Computed values

Crystal & Symmetry & System & Theory & Remark & Result & observed \\
\hline
AuLaAs & - & film, in (112̄0) orientation,, slab thickness of about 9 Å, indexed in the ordered cell, Au atoms nearest the surface replaced with Ni & r2SCAN & - & density of states within about 0.2 eV of the Fermi level 0.451 states/eV per atom & - \\
NbO2 & P-1 & (100) surface, 8.3 Å film & PBEsol & - & density of states within about 0.2 eV of the Fermi level 0.308 states/eV per atom & - \\
Pt₂Hf₂Se₃Te₅ & Cm, no. 8 & - & HSE06 & - & density of states within about 0.4 eV of the Fermi level 0.113 states/eV per atom & - \\
Pd₂Nb & - & film, in (010) orientation,, t ≈ 10 Å, outermost Pd atoms replaced with Pt & mBEEF & - & work function 4.8 eV & - \\
Ba₂CdAsBi & Cmc2₁, no. 36 & (110) slab, thickness t = 4.6 Å & HSE06 & - & electron affinity 1.9 eV & - \\
Cu₂Pb₃SrO₆ & C2, no. 5 & - & MACE-MPA-0 (machine-learned potential) & - & volume 15 Å³ per atom & - \\
SnSe & P2₁/m, no. 11 & - & r2SCAN & doubtful: it includes the strain energy of another functional's geometry & energy of formation -0.4 eV per atom & SnSe (Pnma): formation enthalpy -88.7 kJ/mol (298.15 K) \\
Sn₂Hf₆Ge & P6̄2m, no. 189 & (101̄0) slab, thickness t = 6.5 Å & SG4 & - & work function 4.0 eV & - \\
Ni2AgIn2 & - & (0001) film, about 10 Å thick (on the ordered crystal's own axes), with Bi for the outermost In & HSE06 & - & theoretical band gap 0.0 eV & - \\
InPd₅Ge & P4/mmm, no. 123 & Li_Pd defect (12-fold site), 1-in-20 replacement & r2SCAN & - & density of states within about 0.4 eV of the Fermi level 0.268 states/eV per atom & - \\
SnCoTi & P6₃/mmc, no. 194 & - & r²SCAN+rVV10 & - & volume 15 Å³ per atom & SnCoTi (F-43m): volume 17.97 Å³/atom (diffraction) \\
Bi₂Sb₄SeTe₈ & C2/m, no. 12 & two-dimensional crystal, N = 2 layers & HSEsol & - & electron affinity 4.4 eV & - \\
AlIn₃N₃P & P3m1, no. 156 & (112̄0) slab, thickness t = 8.9 Å & HSE06 & - & theoretical smallest direct gap 0.780 eV & - \\
Ni₅ZrB₂ & Immm, no. 71 & (010) slab, thickness t = 15.2 Å & PBEsol & - & density of states within about 0.2 eV of the Fermi level 0.494 states/eV per atom & - \\
BiAgMg & F4̄3m, no. 216 & - & PET-OMat-S (machine-learned potential) & - & volume 25 Å³ per atom & - \\
Zn₃Pd₅Sr₄ & P6̄m2, no. 187 & Mg_Zn defect (site 2 of 2), 1-in-9 replacement & SevenNet-l3i5 (machine-learned potential) & - & substitution energy 0.1 eV & - \\